Relaxed structures from a DFT study of Cu on Si's site in ZrSiO4 (I41/amd)

They can include metastable forms and reference structures, such as a clean host or a free molecule. Learned potentials proposed many of the starting structures, and made any amorphous part.

A periodic cell (CuO168Si41Zr42, charge -3), relaxed in r2SCAN:
252
Lattice="-13.2452 0 5.988 -6.6226 -13.2452 0 3.3113 3.3113 14.9701" pbc="T T T"
O -4.506 -8.244 0.309
Si -3.309 -4.967 0.749
O -6.629 -12.931 0.93
O -6.628 -10.239 0.916
O -9.944 -12.824 1.815
O -3.303 -6.185 1.822
O -3.317 -3.748 1.821
Cu -6.612 -11.558 2.249
Si -6.621 -4.962 2.237
Zr -3.29 -1.637 2.244
O -7.854 -8.27 2.674
O -5.39 -8.269 2.674
O -5.398 -1.658 2.667
O -1.232 -1.663 2.676
O -12.056 -11.59 3.336
O -7.84 -4.959 3.315
O -5.403 -4.96 3.314
O -7.971 -11.608 3.567
Si -6.621 -8.284 3.724
Zr -9.932 -4.972 3.738
Zr -3.311 -4.968 3.734
Si -6.612 -1.657 3.743
Zr -9.87 -11.592 3.815
O -9.962 -9.473 4.183
O -9.934 -7.041 4.183
O -3.309 -7.039 4.183
O -9.918 -2.883 4.154
O -3.312 -2.896 4.18
O -3.345 -0.463 4.182
O -13.247 -9.493 4.818
O -6.622 -9.46 4.841
O -13.237 -7.056 4.815
O -6.622 -7.047 4.797
O -6.612 -2.88 4.811
O -0.002 -0.479 4.846
O -6.622 -0.443 4.82
Zr -13.246 -11.59 5.236
Zr -6.627 -11.592 5.166
Zr -6.621 -4.976 5.231
Si -9.921 -1.665 5.231
Si -3.32 -1.673 5.247
Si -9.941 -8.264 5.25
Zr -13.243 -4.961 5.255
O -17.739 -11.59 5.64
O -15.326 -11.587 5.681
O -11.192 -11.587 5.718
O -11.147 -4.967 5.664
O -8.711 -4.961 5.667
O -4.533 -4.969 5.667
O -2.087 -4.966 5.669
O -8.733 -11.584 5.81
O -15.32 -8.274 6.3
O -11.157 -8.265 6.329
O -8.726 -8.267 6.329
O -4.518 -8.268 6.331
O -11.13 -1.687 6.299
O -8.697 -1.663 6.298
O -4.536 -1.673 6.326
O -2.104 -1.667 6.325
Zr -13.249 -8.287 6.743
Zr -6.622 -8.295 6.722
Si -9.931 -4.959 6.738
Si -3.311 -4.968 6.733
Zr -6.627 -1.653 6.74
Zr -13.245 -1.582 6.67
Si -16.56 -11.588 6.755
Si -9.981 -11.584 6.795
O -13.245 -3.776 7.146
O -13.246 -10.369 7.176
O -6.633 -10.347 7.179
O -13.243 -6.209 7.171
O -6.632 -6.191 7.152
O -6.628 -3.751 7.156
O -6.624 0.43 7.176
O -0.007 0.417 7.179
O -16.553 -10.356 7.807
O -9.936 -6.181 7.811
O -3.307 -6.185 7.807
O -9.926 -3.746 7.814
O -3.316 -3.749 7.806
O -9.924 0.424 7.804
O -9.991 -10.36 7.865
O -3.369 0.434 7.861
Si -13.249 -11.592 8.246
Si -6.628 -11.588 8.214
Zr -16.575 -8.296 8.235
Zr -9.935 -8.275 8.246
Si -13.245 -4.972 8.226
Si -6.63 -4.973 8.222
Zr -9.954 -1.633 8.232
Zr -3.315 -1.649 8.239
Zr -3.31 -8.279 8.254
O -14.466 -8.274 8.662
O -12.025 -8.275 8.675
O -7.848 -8.271 8.666
O -5.401 -8.273 8.665
O -12.012 -1.662 8.665
O -7.846 -1.666 8.654
O -5.407 -1.661 8.666
O -1.224 -1.661 8.659
O -14.444 -11.59 9.329
O -12.021 -11.589 9.317
O -14.462 -4.976 9.305
O -12.026 -4.979 9.305
O -7.845 -4.972 9.301
O -5.407 -4.973 9.286
O -1.223 1.655 9.303
O 1.22 1.658 9.287
O -18.522 -11.614 9.561
Si -13.252 -8.275 9.736
Si -6.624 -8.278 9.731
Zr -9.939 -4.961 9.727
Zr -3.31 -4.961 9.709
Si -13.245 -1.651 9.714
Si -6.632 -1.657 9.729
Si 0 -1.656 9.722
Zr -16.625 -11.588 9.803
Zr -9.939 -11.584 9.752
O -3.312 -2.861 10.14
O -16.53 -9.472 10.173
O -9.926 -9.49 10.179
O -9.932 -7.052 10.163
O -3.309 -7.052 10.16
O -9.933 -2.895 10.171
O -9.898 -0.461 10.17
O -3.308 -0.431 10.17
O -13.241 -9.488 10.815
O -6.629 -9.5 10.797
O -13.249 -7.055 10.808
O -6.627 -7.054 10.797
O -13.243 -2.889 10.784
O -6.635 -2.879 10.797
O -6.622 -0.444 10.808
O -0.003 -0.438 10.793
Zr -13.256 -11.588 11.217
Si -16.549 -8.262 11.239
Si -9.927 -8.267 11.241
Si -3.312 -8.271 11.247
Zr -13.246 -4.958 11.22
Zr -6.624 -4.969 11.217
Si -9.925 -1.669 11.236
Si -3.309 -1.655 11.23
Zr 0.001 1.656 11.207
O -4.536 -4.903 11.595
O -2.086 -4.902 11.594
O -15.299 -11.588 11.707
O -11.155 -4.973 11.654
O -8.717 -4.97 11.651
O -4.531 1.658 11.659
O -2.092 1.654 11.657
O -17.762 -11.584 11.802
O -15.33 -8.262 12.315
O -11.15 -8.267 12.307
O -8.71 -8.267 12.312
O -4.553 -8.27 12.282
O -11.141 -1.665 12.314
O -8.707 -1.671 12.313
O -4.533 -1.654 12.293
O -2.085 -1.654 12.293
Zr -13.243 -8.277 12.731
Zr -6.605 -8.28 12.739
Si -9.935 -4.971 12.724
Si -3.31 -4.92 12.664
Zr -6.618 -1.655 12.724
Zr 0.003 -1.655 12.718
Zr -13.245 -1.638 12.708
Si -3.311 1.654 12.729
Si -9.889 1.657 12.78
O -6.63 -10.381 13.132
O -13.233 -6.185 13.147
O -6.631 -6.175 13.134
O -13.235 -3.744 13.141
O -6.635 -3.743 13.136
O -0.01 0.43 13.133
O -13.223 -10.364 13.158
O -6.605 0.432 13.156
O -3.311 -6.168 13.646
O -3.31 -3.709 13.742
O -16.491 -10.363 13.848
O -9.934 -10.366 13.794
O -9.938 -6.19 13.796
O -9.935 -3.753 13.796
O -9.871 0.429 13.845
O -3.313 0.434 13.796
Zr -9.924 -8.279 14.233
Si -13.236 -4.961 14.212
Si -6.636 -4.961 14.213
Zr -9.932 -1.662 14.229
Zr -3.307 -1.663 14.233
Si -0.011 1.648 14.21
Si -6.606 1.656 14.22
Zr -3.311 -8.278 14.294
O -5.444 -8.279 14.618
O -12.022 -1.661 14.647
O -5.404 -1.657 14.641
O -1.213 -1.647 14.641
O -14.46 -8.27 14.651
O -12.023 -8.274 14.65
O -7.856 -8.277 14.667
O -7.838 -1.671 14.651
O -14.46 -4.963 15.273
O -12.021 -4.963 15.29
O -7.86 -4.968 15.279
O -5.428 -4.934 15.28
O 1.197 1.624 15.279
O -7.819 1.655 15.295
O -5.388 1.655 15.294
O -1.235 1.655 15.276
Zr -3.31 -5.03 15.645
Si -13.242 -8.276 15.724
Si -6.617 -8.28 15.737
Zr -9.927 -4.976 15.723
Si -6.617 -1.667 15.72
Zr -9.926 1.649 15.721
Zr -3.3 1.661 15.724
O -9.947 -9.495 16.148
O -9.948 -7.061 16.149
O -9.933 -2.888 16.143
O -3.31 -2.845 16.124
O -9.933 -0.459 16.143
O -16.557 -9.496 16.161
O -3.313 -0.414 16.152
O -13.242 -9.501 16.785
O -13.243 -7.05 16.784
O -6.628 -7.047 16.787
O -13.24 -2.876 16.781
O -6.623 -2.88 16.796
O -6.611 -0.441 16.783
Si -9.944 -8.279 17.231
Zr -13.242 -4.966 17.206
Zr -6.6 -4.99 17.218
Si -9.932 -1.671 17.219
Zr -6.614 1.654 17.209
O -11.148 -4.965 17.641
O -8.712 -4.963 17.637
O -11.158 1.594 17.592
O -8.706 1.592 17.594
O -4.523 1.657 17.644
O -15.318 -8.272 18.271
O -11.18 -8.278 18.285
O -11.157 -1.675 18.282
O -8.708 -1.672 18.283
Zr -13.263 -8.278 18.732
Si -9.926 -4.964 18.714
Si -9.933 1.608 18.661
O -13.238 -6.172 19.122
O -13.232 -3.741 19.123
O -6.616 2.862 19.123
O -9.933 2.858 19.642
O -9.934 0.395 19.734
Si -13.231 -4.958 20.202
O -12.028 -1.665 20.63

A periodic cell (CuO168Si41Zr42, charge -1, atomic moments summing to 1.9 μB), relaxed in r2SCAN:
252
Lattice="-13.2452 0 5.988 -6.6226 -13.2452 0 3.3113 3.3113 14.9701" pbc="T T T"
O -4.525 -8.262 0.313
Si -3.309 -4.967 0.749
O -6.615 -12.849 0.952
O -6.616 -10.333 0.953
O -9.907 -12.808 1.827
O -3.311 -6.187 1.821
O -3.309 -3.745 1.82
Cu -6.64 -11.594 2.245
Si -6.621 -4.97 2.241
Zr -3.299 -1.645 2.246
O -7.841 -8.305 2.665
O -5.404 -8.303 2.665
O -5.396 -1.654 2.671
O -1.217 -1.628 2.664
O -12.031 -11.589 3.324
O -7.84 -4.965 3.315
O -5.401 -4.963 3.314
O -7.888 -11.585 3.543
Si -6.622 -8.29 3.739
Zr -9.931 -4.97 3.741
Zr -3.31 -4.966 3.738
Si -6.616 -1.656 3.743
Zr -9.915 -11.589 3.787
O -9.95 -9.491 4.18
O -9.927 -7.056 4.171
O -3.317 -7.054 4.169
O -9.923 -2.88 4.161
O -3.304 -2.878 4.169
O -3.327 -0.441 4.178
O -13.247 -9.499 4.817
O -13.243 -7.062 4.815
O -6.623 -7.051 4.797
O -6.619 -2.876 4.813
O -0.001 -0.458 4.849
O -6.622 -0.438 4.817
O -6.624 -9.473 4.852
Zr -13.253 -11.59 5.241
Si -9.937 -8.272 5.247
Zr -13.244 -4.972 5.245
Zr -6.623 -4.97 5.233
Si -9.928 -1.659 5.233
Si -3.314 -1.66 5.245
Zr -6.628 -11.587 5.271
O -17.754 -11.589 5.626
O -15.333 -11.59 5.681
O -11.178 -11.587 5.688
O -11.151 -4.969 5.664
O -8.713 -4.964 5.665
O -4.531 -4.963 5.661
O -2.09 -4.965 5.662
O -8.737 -11.587 5.752
O -15.335 -8.282 6.31
O -11.157 -8.27 6.32
O -8.722 -8.272 6.325
O -4.525 -8.274 6.321
O -11.146 -1.672 6.3
O -8.711 -1.65 6.309
O -4.534 -1.662 6.317
O -2.099 -1.658 6.322
Si -16.572 -11.588 6.739
Zr -13.248 -8.281 6.74
Zr -6.624 -8.281 6.733
Si -9.933 -4.963 6.737
Si -3.311 -4.965 6.731
Zr -6.625 -1.655 6.738
Zr -13.243 -1.632 6.696
Si -9.972 -11.586 6.774
O -13.249 -10.369 7.17
O -6.629 -10.358 7.19
O -13.246 -6.193 7.164
O -6.628 -6.187 7.153
O -13.244 -3.752 7.158
O -6.629 -3.747 7.157
O -6.626 0.434 7.17
O -0.006 0.426 7.19
O -16.585 -10.37 7.813
O -9.976 -10.364 7.844
O -9.936 -6.181 7.812
O -3.309 -6.184 7.802
O -9.934 -3.743 7.809
O -3.313 -3.746 7.805
O -9.963 0.439 7.813
O -3.354 0.437 7.842
Si -13.256 -11.59 8.241
Zr -16.567 -8.287 8.233
Zr -9.936 -8.274 8.244
Zr -3.31 -8.278 8.235
Si -13.245 -4.966 8.23
Si -6.627 -4.968 8.226
Zr -3.314 -1.651 8.239
Zr -9.944 -1.644 8.232
Si -0.005 1.656 8.243
O -14.47 -8.278 8.66
O -12.028 -8.274 8.665
O -7.846 -8.272 8.663
O -5.403 -8.273 8.66
O -7.848 -1.656 8.658
O -5.408 -1.658 8.66
O -1.222 -1.659 8.66
O -12.026 -1.63 8.653
O -14.471 -11.589 9.312
O -12.035 -11.588 9.317
O -14.465 -4.971 9.303
O -12.026 -4.971 9.305
O -7.845 -4.967 9.302
O -5.406 -4.969 9.293
O -1.226 1.655 9.316
O 1.22 1.656 9.307
O -18.618 -11.585 9.521
Zr -9.942 -11.585 9.748
Si -13.251 -8.276 9.733
Si -6.623 -8.277 9.73
Zr -9.936 -4.963 9.729
Zr -3.311 -4.961 9.712
Si -6.629 -1.655 9.73
Si 0 -1.656 9.728
Si -13.244 -1.642 9.727
Zr -16.589 -11.588 9.767
O -3.31 -7.054 10.144
O -3.313 -2.867 10.146
O -16.544 -9.491 10.165
O -9.932 -9.492 10.17
O -9.933 -7.054 10.161
O -9.94 -2.877 10.157
O -9.921 -0.441 10.164
O -3.312 -0.432 10.165
O -13.245 -9.494 10.808
O -6.627 -9.498 10.8
O -13.249 -7.056 10.804
O -6.627 -7.056 10.8
O -13.245 -2.881 10.785
O -6.63 -2.875 10.8
O -6.624 -0.438 10.805
O -0.002 -0.438 10.801
Zr -13.249 -11.589 11.224
Si -16.554 -8.272 11.232
Si -9.931 -8.271 11.236
Si -3.312 -8.275 11.216
Zr -13.245 -4.962 11.222
Zr -6.623 -4.967 11.219
Si -9.932 -1.659 11.232
Si -3.311 -1.655 11.229
Zr 0 1.655 11.224
O -8.716 -4.965 11.65
O -4.532 -4.928 11.618
O -2.089 -4.928 11.618
O 2.091 1.614 11.626
O -17.761 -11.592 11.731
O -15.319 -11.591 11.67
O -11.153 -4.967 11.652
O -4.532 1.658 11.659
O -2.092 1.655 11.659
O -15.333 -8.27 12.303
O -11.152 -8.272 12.305
O -8.712 -8.272 12.309
O -4.542 -8.274 12.27
O -11.147 -1.66 12.31
O -8.711 -1.663 12.304
O -4.532 -1.656 12.298
O -2.089 -1.656 12.298
Zr -13.243 -8.276 12.727
Zr -6.617 -8.278 12.729
Si -9.933 -4.969 12.724
Si -3.31 -4.934 12.688
Zr -6.621 -1.656 12.724
Zr 0.002 -1.657 12.721
Zr -13.245 -1.65 12.72
Si -3.311 1.656 12.73
Si -9.903 1.653 12.754
O -6.624 -10.376 13.14
O -13.238 -6.185 13.146
O -6.626 -6.181 13.139
O -13.24 -3.745 13.141
O -6.627 -3.746 13.143
O -0.005 0.432 13.145
O -13.234 -10.368 13.153
O -6.614 0.434 13.151
O -3.312 -6.168 13.713
O -16.519 -10.369 13.82
O -9.933 -10.368 13.8
O -9.932 -6.188 13.797
O -9.93 -3.752 13.797
O -3.31 -3.728 13.775
O -9.895 0.431 13.823
O -3.31 0.436 13.799
Zr -9.929 -8.279 14.229
Zr -3.31 -8.279 14.189
Si -13.239 -4.964 14.214
Si -6.626 -4.966 14.216
Zr -9.932 -1.662 14.227
Zr -3.309 -1.657 14.227
Si -6.612 1.655 14.221
Si -0.002 1.653 14.216
O -14.461 -8.275 14.646
O -12.023 -8.277 14.647
O -5.426 -8.279 14.613
O -12.023 -1.661 14.648
O -7.838 -1.666 14.648
O -5.401 -1.658 14.644
O -1.217 -1.652 14.645
O -7.848 -8.278 14.665
O -14.461 -4.964 15.281
O -12.021 -4.964 15.289
O -7.844 -4.975 15.291
O -5.408 -4.954 15.284
O 1.216 1.641 15.284
O -7.828 1.653 15.294
O -5.392 1.653 15.294
O -1.219 1.662 15.291
Si -13.243 -8.278 15.719
Si -6.61 -8.279 15.723
Zr -9.93 -4.973 15.72
Zr -3.31 -4.994 15.678
Si -6.618 -1.664 15.719
Zr -9.927 1.648 15.718
Zr -3.304 1.656 15.723
O -16.556 -9.5 16.14
O -9.939 -9.498 16.149
O -9.94 -7.061 16.148
O -9.93 -2.886 16.143
O -3.31 -2.873 16.139
O -9.932 -0.452 16.142
O -3.308 -0.432 16.145
O -13.24 -9.501 16.786
O -13.241 -7.055 16.786
O -6.597 -7.06 16.797
O -13.241 -2.875 16.788
O -6.618 -2.882 16.792
O -6.616 -0.442 16.788
Si -9.935 -8.279 17.224
Zr -13.242 -4.966 17.207
Zr -6.611 -4.979 17.217
Si -9.931 -1.668 17.217
Zr -6.616 1.653 17.209
O -11.149 -4.968 17.639
O -8.71 -4.971 17.641
O -8.708 1.613 17.613
O -4.524 1.653 17.64
O -15.326 -8.275 18.257
O -11.16 -8.279 18.291
O -11.153 -1.667 18.286
O -8.71 -1.669 18.286
Zr -13.25 -8.279 18.716
Si -9.93 -4.97 18.713
Si -9.931 1.619 18.681
O -13.241 -6.18 19.126
O -13.238 -3.745 19.131
O -6.618 2.867 19.126
O -9.933 2.855 19.702
O -9.931 0.412 19.766
Si -13.24 -4.964 20.204
O -12.025 -1.66 20.633

A periodic cell (CuO168Si41Zr42, charge +1, atomic moments summing to 3.6 μB), relaxed in r2SCAN with forces of up to 0.15 eV/Å left:
252
Lattice="-13.2452 0 5.988 -6.6226 -13.2452 0 3.3113 3.3113 14.9701" pbc="T T T"
O -4.536 -8.268 0.319
Si -3.31 -4.967 0.748
O -6.626 -12.865 1.02
O -6.628 -10.311 1.018
O -9.914 -12.804 1.831
O -3.316 -6.188 1.82
O -3.304 -3.746 1.821
Cu -6.624 -11.586 2.245
Zr -3.309 -1.655 2.246
Si -6.621 -4.938 2.251
O -7.839 -8.299 2.659
O -5.409 -8.3 2.659
O -5.399 -1.645 2.674
O -1.214 -1.633 2.66
O -12.059 -11.589 3.318
O -7.84 -4.955 3.321
O -5.401 -4.952 3.319
O -7.9 -11.59 3.472
Si -6.624 -8.29 3.739
Zr -9.933 -4.967 3.742
Zr -3.311 -4.966 3.744
Si -6.621 -1.652 3.745
Zr -10.018 -11.589 3.764
O -9.943 -9.501 4.172
O -9.929 -7.062 4.164
O -3.319 -7.062 4.162
O -9.928 -2.875 4.167
O -3.304 -2.871 4.163
O -3.32 -0.431 4.172
O -13.252 -9.51 4.815
O -6.623 -9.51 4.816
O -13.247 -7.073 4.814
O -6.623 -7.065 4.806
O -6.621 -2.874 4.815
O -6.627 -0.434 4.819
O 0.001 -0.425 4.818
Zr -13.274 -11.595 5.247
Si -9.935 -8.278 5.241
Zr -13.245 -4.996 5.232
Zr -6.623 -4.968 5.24
Si -9.932 -1.656 5.239
Si -3.31 -1.655 5.241
Zr -6.622 -11.59 5.316
O -17.798 -11.59 5.663
O -15.356 -11.591 5.676
O -11.175 -11.589 5.675
O -8.729 -11.587 5.693
O -11.156 -4.973 5.663
O -8.716 -4.968 5.663
O -4.532 -4.965 5.66
O -2.092 -4.964 5.659
O -15.341 -8.289 6.315
O -11.154 -8.278 6.313
O -8.714 -8.282 6.311
O -4.533 -8.283 6.309
O -11.156 -1.666 6.308
O -4.53 -1.658 6.312
O -8.716 -1.65 6.315
O -2.089 -1.65 6.311
Si -16.582 -11.591 6.743
Zr -13.246 -8.291 6.736
Zr -6.624 -8.27 6.74
Si -9.935 -4.969 6.735
Si -3.312 -4.964 6.732
Zr -13.243 -1.739 6.717
Zr -6.621 -1.662 6.738
Si -9.955 -11.588 6.751
O -13.244 -10.377 7.163
O -6.621 -10.368 7.181
O -13.248 -6.209 7.162
O -6.624 -6.187 7.156
O -13.245 -3.78 7.164
O -6.627 -3.748 7.158
O -6.621 0.431 7.162
O 0.003 0.435 7.181
O -16.587 -10.375 7.82
O -9.945 -10.368 7.819
O -9.935 -6.187 7.808
O -3.313 -6.185 7.802
O -9.94 -3.747 7.807
O -3.311 -3.744 7.804
O -9.963 0.439 7.82
O -3.323 0.436 7.818
Si -13.223 -11.596 8.233
Zr -16.558 -8.278 8.233
Zr -9.934 -8.275 8.241
Zr -3.311 -8.275 8.228
Si -13.245 -4.997 8.24
Si -6.625 -4.967 8.231
Zr -9.932 -1.658 8.234
Zr -3.31 -1.656 8.238
Si 0.006 1.656 8.253
O -12.029 -1.634 8.648
O -14.468 -8.29 8.66
O -12.028 -8.285 8.658
O -7.843 -8.276 8.656
O -5.404 -8.276 8.656
O -7.844 -1.652 8.66
O -5.404 -1.656 8.656
O -1.217 -1.656 8.657
O -14.438 -11.592 9.308
O -12.011 -11.591 9.308
O -14.466 -4.982 9.307
O -12.026 -4.982 9.308
O -7.845 -4.966 9.302
O -5.405 -4.967 9.3
O -1.217 1.655 9.315
O 1.23 1.656 9.314
O -18.594 -11.593 9.461
Si -13.246 -8.284 9.732
Si -6.624 -8.277 9.73
Zr -9.932 -4.97 9.732
Zr -3.312 -4.958 9.717
Si -6.621 -1.654 9.731
Si 0.002 -1.656 9.731
Si -13.244 -1.644 9.728
Zr -3.302 1.659 9.743
Zr -16.476 -11.591 9.754
O -3.314 -7.053 10.142
O -16.549 -9.502 10.159
O -9.93 -9.495 10.159
O -9.934 -7.057 10.156
O -9.939 -2.873 10.151
O -3.311 -2.868 10.152
O -9.923 -0.434 10.16
O -3.307 -0.431 10.155
O -13.242 -9.502 10.806
O -6.623 -9.498 10.802
O -13.248 -7.062 10.801
O -6.626 -7.058 10.802
O -13.245 -2.869 10.794
O -6.623 -2.873 10.803
O -6.619 -0.434 10.803
O 0.004 -0.435 10.803
Si -16.557 -8.278 11.227
Si -9.935 -8.275 11.229
Si -3.318 -8.276 11.203
Zr -13.244 -4.968 11.229
Zr -6.625 -4.965 11.22
Si -9.931 -1.658 11.229
Si -3.309 -1.65 11.226
Zr -6.595 1.654 11.239
Zr 0.005 1.655 11.232
O -4.533 -4.948 11.639
O -2.091 -4.949 11.64
O 2.095 1.638 11.646
O -17.76 -11.592 11.684
O -15.315 -11.592 11.661
O -11.153 -4.965 11.65
O -8.714 -4.965 11.65
O -4.519 1.663 11.657
O -2.08 1.664 11.658
O -15.338 -8.275 12.298
O -11.154 -8.275 12.302
O -8.714 -8.274 12.302
O -4.537 -8.277 12.278
O -11.153 -1.652 12.299
O -8.713 -1.659 12.301
O -4.528 -1.645 12.299
O -2.089 -1.646 12.299
Zr -13.242 -8.276 12.725
Zr -6.634 -8.276 12.72
Si -9.934 -4.966 12.722
Si -3.312 -4.942 12.708
Zr -13.243 -1.663 12.73
Zr -6.619 -1.655 12.725
Zr 0.001 -1.657 12.722
Si -9.909 1.653 12.74
Si -3.299 1.669 12.728
O -13.245 -6.186 13.145
O -6.618 -6.187 13.149
O -13.244 -3.746 13.145
O -6.624 -3.748 13.147
O -13.234 -10.369 13.152
O -6.613 -10.367 13.152
O -6.61 0.436 13.152
O 0.002 0.436 13.151
O -16.537 -10.369 13.804
O -9.925 -10.359 13.8
O -9.931 -6.184 13.797
O -3.313 -6.171 13.764
O -9.932 -3.747 13.795
O -3.31 -3.725 13.788
O -9.913 0.432 13.807
O -3.302 0.449 13.798
Zr -3.319 -8.276 14.146
Zr -9.936 -8.271 14.22
Si -13.245 -4.967 14.218
Si -6.623 -4.966 14.22
Zr -9.93 -1.661 14.226
Zr -3.31 -1.627 14.213
Si -6.613 1.656 14.224
Si 0.003 1.656 14.222
O -14.466 -8.278 14.643
O -12.027 -8.275 14.647
O -5.394 -8.278 14.644
O -12.023 -1.658 14.646
O -7.837 -1.659 14.647
O -5.397 -1.652 14.647
O -1.219 -1.65 14.646
O -7.838 -8.275 14.655
O -14.465 -4.965 15.288
O -12.026 -4.965 15.291
O -7.84 -4.972 15.296
O -5.4 -4.957 15.289
O 1.226 1.645 15.291
O -7.832 1.654 15.295
O -5.395 1.657 15.298
O -1.213 1.665 15.299
Si -13.249 -8.277 15.717
Si -6.613 -8.277 15.722
Zr -9.937 -4.965 15.715
Zr -3.312 -4.883 15.695
Si -6.617 -1.656 15.719
Zr -9.922 1.648 15.719
Zr -3.309 1.67 15.719
O -16.558 -9.502 16.134
O -9.947 -9.492 16.145
O -9.948 -7.055 16.143
O -9.93 -2.882 16.142
O -3.309 -2.843 16.145
O -9.931 -0.443 16.145
O -3.308 -0.414 16.146
O -13.25 -9.497 16.791
O -13.252 -7.058 16.79
O -6.602 -7.063 16.802
O -13.245 -2.874 16.792
O -6.614 -2.878 16.791
O -6.62 -0.438 16.793
Si -9.963 -8.273 17.212
Zr -13.245 -4.965 17.208
Zr -6.625 -4.965 17.215
Si -9.932 -1.664 17.215
Zr -6.616 1.655 17.212
O -11.155 -4.974 17.639
O -8.714 -4.979 17.642
O -8.707 1.637 17.633
O -4.528 1.662 17.643
O -15.343 -8.277 18.266
O -11.176 -8.278 18.291
O -11.151 -1.667 18.289
O -8.712 -1.67 18.288
Zr -13.255 -8.278 18.707
Si -9.937 -4.981 18.71
Si -9.928 1.632 18.7
O -13.255 -6.189 19.137
O -13.242 -3.748 19.136
O -6.629 2.877 19.139
O -9.929 0.414 19.778
O -9.931 2.86 19.756
Si -13.246 -4.967 20.207
O -12.024 -1.661 20.635
